First-principles data

AgAl₅ (space group C2/m)
functional: DFT-r2SCAN
mean atomic volume: 16 Å³ per atom

KNa2P (space group Pmmn)
functional: DFT-PBEsol
mean atomic volume: 28 Å³ per atom

In2ZrBr6 (space group P-3m1)
functional: rVV10
mean atomic volume: 32 Å³ per atom

AgCuTl₂S₄ (space group I4̄2m)
functional: DFT-PBEsol
mean atomic volume: 23 Å³ per atom

BaGe₂Te₃ (space group P3̄m1)
functional: DFT-PBEsol
mean atomic volume: 31 Å³ per atom

Ca₆Bi₃IBr₂ (space group C2/m)
functional: DFT-r2SCAN
mean atomic volume: 34 Å³ per atom

2H-AuAlO₂ (space group P6₃/mmc)
functional: LAK
mean atomic volume: 12 Å³ per atom

Rb₃Sc₂AlSb₃H₃ (space group R3)
functional: PET-OMat-S (machine-learned potential)
mean atomic volume: 31 Å³ per atom

TiNiGa (space group P6̄2m), -0.5% biaxial strain in the (10-10) plane
functional: MACE-MPA-0 (machine-learned potential)
mean atomic volume: 14 Å³ per atom
expt.: unstrained TiNiGa (P-62m): volume 14.08 Å³/atom (diffraction)

Ti₂Rh (space group I4/mmm), -2% uniaxial strain along [001]
functional: revTPSS
mean atomic volume: 15 Å³ per atom

Sc₂HfAu₂ (space group P3̄m1)
functional: DFT-HSE06
mean atomic volume: 22 Å³ per atom

Cs₃AuC₄N₄ (space group R3c)
functional: vdW-DF-cx
mean atomic volume: 24 Å³ per atom

Ta2CrCo (space group I4/mmm)
functional: DFT-HSE06
mean atomic volume: 15 Å³ per atom

CdI2-type hafnium diselenide, at 1.5 GPa
functional: rev-vdW-DF2
mean atomic volume: 24 Å³ per atom

BeZn₂S₂Se (space group P3m1)
functional: DFT-r2SCAN
mean atomic volume: 19 Å³ per atom

Nb2N (space group P63/mmc)
functional: SevenNet-0 (machine-learned potential)
mean atomic volume: 14 Å³ per atom

RhAl2 (space group Cmcm)
functional: DFT-PBEsol
mean atomic volume: 14 Å³ per atom

AgInCl₄ (space group I4̄), at 6 GPa
functional: PET-MAD-S 1.6+D3(BJ) (machine-learned potential)
mean atomic volume: 22 Å³ per atom

PbZnSeTe (space group R3m)
functional: r2SCAN+rVV10
mean atomic volume: 33 Å³ per atom

MoAs2 (space group C2/m)
functional: DFT-r2SCAN
mean atomic volume: 17 Å³ per atom
expt.: MoAs2 (C2): volume 16.77 Å³/atom (diffraction)

germanium ditelluride (GeTe₂) (space group P4₁2₁2)
functional: DFT-r2SCAN
mean atomic volume: 35 Å³ per atom

Cu₂ZnSnSeTe₃ (space group Cm), +1% biaxial strain in the (001) plane
functional: DFT-r2SCAN
mean atomic volume: 27 Å³ per atom

Ta₂Zr₃VN₆ (space group P6̄m2)
functional: DFT-r2SCAN
mean atomic volume: 11 Å³ per atom

SrRuCdH₆ (space group R3m)
functional: WC
mean atomic volume: 11 Å³ per atom